Simulation summary

Compound & Space group & System & Method & Result & experiment \\
\hline
tetragonal Zn$_{3}$P$_{2}$S$_{8}$ & P$\bar{4}$n2 & - & AM05 & cell parameter a 7.799 Å; lattice parameter c 9.082 Å & a = 7.823, c = 9.053 Å (diffraction) \\
Ruddlesden-Popper Sr$_{2}$TiO$_{4}$ & - & - & r2SCAN+D4 & formation energy per atom -3.39 eV per atom & formation enthalpy = -2287.4 kJ/mol (298 K) \\
sulvanite Cu3VS4 & P-43m & on the r2SCAN structure & r2SCAN0 & theoretical band gap 2.89 eV & band gap = 1.3 eV (infrared absorption edge) \\
type-I clathrate Ba$_{4}$Cu$_{3}$Ge$_{20}$ & - & - & revPBE & sound velocity, longitudinal 3.85 km s⁻¹; transverse sound velocity 2.05 km s⁻¹; Debye temperature 236 K & Debye temperature = 306 K (clathrate, calorimetric, heat capacity) \\
monoclinic Pb$_{7}$Bi$_{4}$Se$_{13}$ & C2/m & - & optB88-vdW & formation energy per atom -0.50 eV per atom & - \\
rhombohedral Bi$_{2}$MnTe$_{4}$ & R$\bar{3}$m & - & r2SCANh & theoretical minimum direct energy gap 1.56 eV & band gap = 0.17 eV (single crystal, 30 K, infrared interband onset) \\
monoclinic Li$_{3}$NiCoMnO$_{6}$ & C2 & - & r2SCAN+D3 & cell volume per atom 8.2 Å³ per atom & - \\
tetragonal NaInTe$_{2}$ & I4/mcm & - & PBE & formation energy per atom -0.58 eV per atom & - \\
cerussite (PbCO$_{3}$) & - & - & LDA & formation energy per atom -1.63 eV per atom & formation enthalpy = -700 kJ/mol (cerussite, 298 K) \\
Fe2SiO4 & Pnma & - & LAK & theoretical band gap 0.63 eV & - \\
tetragonal YAu$_{2}$ & I4/mmm & - & PBE+D3 & cell parameter a 3.691 Å; lattice parameter c 8.989 Å & a = 3.691, c = 8.959 Å (MoSi2 type) \\
L12 PdCu$_{3}$ & - & - & HSEsol & cell parameter a 3.664 Å & a = 3.65 Å (L1_2) \\
fangite (Tl$_{3}$AsS$_{4}$) & - & - & r²SCAN & cohesive energy (E$_{c}$) 3.00 eV per atom & - \\
orthorhombic K$_{3}$Cu$_{3}$Th$_{2}$S$_{7}$ & Cmcm & - & vdW-DF-cx & formation energy per atom -1.38 eV per atom & - \\
chalcopyrite AgGaS$_{2}$ & I$\bar{4}$2d & - & HSE06+D3 & formation energy per atom -0.63 eV per atom & formation enthalpy = -302.8 kJ/mol (298 K, EMF) \\
KYbSiS4 & P21 & - & r²SCAN & Yb spin moment 0.71 μ_B & - \\